As measured, Ba2H3Br (P-3m1) has a volume of 21.56 Å³/atom (diffraction). Calculations on trigonal Ba<sub>2</sub>H<sub>3</sub>Br (space group P-3m1, No. 164) with r²SCAN yield an average volume per atom of 22 Å³/atom.
With rVV10, we obtain for trigonal Hf<sub>2</sub>TaSe<sub>3</sub>Te<sub>3</sub> (space group P3m1, No. 156) ((0001) in-plane biaxial strain of -3%) an average DOS within approximately ±0.2 eV of the Fermi level of 0.461 states/eV per atom, an E(ε) − E(0) of 17.27 meV atom⁻¹ and an avg. in-plane stress (+ = tension) of -3.491 GPa.
With r²SCAN, we obtain for NbRuSb half-Heusler ((001) in-plane biaxial strain of -3.6%) an E(ε) − E(0) of 48.88 meV atom⁻¹ and an avg. in-plane stress (+ = tension) of -11.26 GPa.
With optB88-vdW, we obtain for triclinic Ta<sub>8</sub>MnMo (space group P-1, No. 2) (pressure: 7.5 GPa) a calculated energy band gap of 0.0 eV.
With GGA-PBEsol, we obtain for orthorhombic Na<sub>2</sub>AgCl<sub>3</sub> (space group Immm, No. 71) an average volume per atom of 21 Å³/atom.
Calculations on Sc₃Rb₂KTe₆ (space group Cm) with LDA yield an enthalpy of mixing ΔH<sub>mix</sub> from the R3m end members RbScTe<sub>2</sub> and KScTe<sub>2</sub> of 2.616 meV atom⁻¹.
With HSE06, we obtain for K2CdF6 (space group Fm-3m) (remark: doubtful: a missing or small moment may come from starting with too little spin, or none) an average DOS within approximately ±0.2 eV of the Fermi level of 0.813 states/eV per atom.
Calculations on hexagonal Fe<sub>3</sub>InSn<sub>2</sub> (space group P6/mmm, No. 191) with GGA-PBEsol (remark: not the ground state; without LO-TO splitting) yield a highest optical phonon frequency at Γ of 271 1/cm.
Calculations on orthorhombic BaCaCu<sub>4</sub>Si<sub>4</sub>N<sub>2</sub> (space group Cmmm, No. 65) with r²SCAN yield a mean bond length at the Ba site for 4-fold coordination of 2.805 Å.
With r²SCAN, we obtain for orthorhombic NbCuNi<sub>6</sub> (space group Cmmm, No. 65) (pressure: 2 GPa) a largest Cu–ligand distance in the first coordination shell of 2.544 Å and a change in cell volume of -0.903 %.
Calculations on tetragonal Ti<sub>2</sub>NbRh<sub>3</sub> (space group P4/mmm, No. 123) with HSEsol yield a calculated energy band gap of 0.0 eV.
With GGA-PBEsol, we obtain for monoclinic Cu<sub>3</sub>AgIn (space group Cm, No. 8) (pressure: 20 GPa) a calculated energy band gap of 0.0 eV.
With HSE03, we obtain for tetragonal VNi<sub>2</sub>Zn (space group P4/mmm, No. 123) (at the lattice parameters of VRu<sub>2</sub>Zn) an average DOS within approximately ±0.2 eV of the Fermi level of 0.371 states/eV per atom, a spin polarisation in the vicinity of the Fermi level of 49.98 % and a largest local spin magnetic moment μ<sub>spin</sub> of 1.751 Bohr magnetons.
With r²SCAN, we obtain for tetragonal Sc<sub>6</sub>Cu<sub>4</sub>AlIn (space group I4/mmm, No. 139) (remark: without LO-TO splitting) a highest optical phonon frequency at Γ of 276 1/cm.
Calculations on SrLaAg2Ga2 (space group P-3m1) (+1.2% uniaxial strain along [11-20]) with vdW-DF-C09 yield an average volume per atom of 24 Å³/atom.
With MACE-MPA-0 (machine-learned potential), we obtain for orthorhombic Sr<sub>2</sub>K<sub>2</sub>AsPO<sub>8</sub> (space group Amm2, No. 38) (remark: without LO-TO splitting) a highest optical phonon frequency at Γ of 1003 1/cm.
With rVV10, we obtain for rhombohedral GeAs<sub>2</sub>Te<sub>4</sub> (space group R-3m, No. 166) (-3.6% uniaxial strain parallel to [1-100]) a min. optical phonon freq. at Γ (imag. as negative) of -73.33 1/cm.
With r²SCAN, we obtain for orthorhombic TiB (space group Pnma, No. 62) a bulk modulus B of 215 GPa.
Calculations on tetragonal ZrIr<sub>2</sub>Zn (space group P4/mmm, No. 123) with r2SCAN+SOC yield an average volume per atom of 16 Å³/atom.
With HSE06, we obtain for orthorhombic BaInSi<sub>2</sub>Ge (space group Imm2, No. 44) a ΔH<sub>f</sub> of -0.1 eV atom⁻¹.
Calculations on monoclinic CdMg<sub>3</sub>S<sub>2</sub>Te<sub>2</sub> (space group Pm, No. 6) ((001) in-plane biaxial strain of -1.5%) with GGA-PBEsol (remark: without LO-TO splitting) yield a highest optical phonon frequency at Γ of 350 1/cm.
Calculations on rhombohedral PbBi<sub>2</sub>SnO<sub>6</sub> (space group R3, No. 146) with r²SCAN (remark: without LO-TO splitting) yield a highest optical phonon frequency at Γ of 573 1/cm.
With vdW-DF3-opt1, we obtain for cubic Ba<sub>2</sub>ZnSeO<sub>6</sub> (space group Fm-3m, No. 225) ((001) in-plane biaxial strain of -1.2%) (remark: without LO-TO splitting) a highest optical phonon frequency at Γ of 603 1/cm.
Calculations on orthorhombic ScCoNi<sub>2</sub>B<sub>2</sub> (space group Cccm, No. 66) with LDA (remark: doubtful: it includes the strain energy of another functional's geometry) yield a ΔH<sub>f</sub> of -0.6 eV atom⁻¹.
Calculations on orthorhombic Nb<sub>5</sub>Cu (space group Cmmm, No. 65) with HSE06 (remark: without LO-TO splitting) yield a highest optical phonon frequency at Γ of 240 1/cm.
With optB88-vdW, we obtain for orthorhombic BaScAgS<sub>2</sub>Se (space group Cmcm, No. 63) an electron effective mass of 0.96 m_0.
Calculations on orthorhombic CrB (space group Pnma, No. 62) with SevenNet-0 (machine-learned potential) yield a min. optical phonon freq. at Γ (imag. as negative) of 169.1 1/cm.
Calculations on monoclinic BaSrIn<sub>4</sub>O<sub>8</sub> (space group Pm, No. 6) with r2SCAN+D3(BJ) yield a one-third of the trace of the high-frequency dielectric tensor of 3.861 and a n<sub>∞</sub> (orientational average) of 1.965.
With r2SCAN+D3(BJ), we obtain for monoclinic HfTeSe (space group C2/m, No. 12) (pressure: 4 GPa) an average DOS within approximately ±0.2 eV of the Fermi level of 0.100 states/eV per atom.
With r²SCAN, we obtain for orthorhombic SrAgIn (space group Imm2, No. 44) ((001) in-plane biaxial strain of -0.75%) a largest Ag–ligand distance in the first coordination shell of 3.604 Å and a strain perpendicular to the (001) plane of 0.731 %.
Calculations on CuAl2-type In<sub>2</sub>Cu (+3% [001]/[100] shear strain) with GGA-PBEsol yield a min. optical phonon freq. at Γ (imag. as negative) of 73.17 1/cm.
With GGA-PBEsol, we obtain for rhombohedral In<sub>3</sub>GaAl<sub>3</sub>P<sub>7</sub> (space group R3m, No. 160) a ΔH<sub>f</sub> of -0.4 eV atom⁻¹.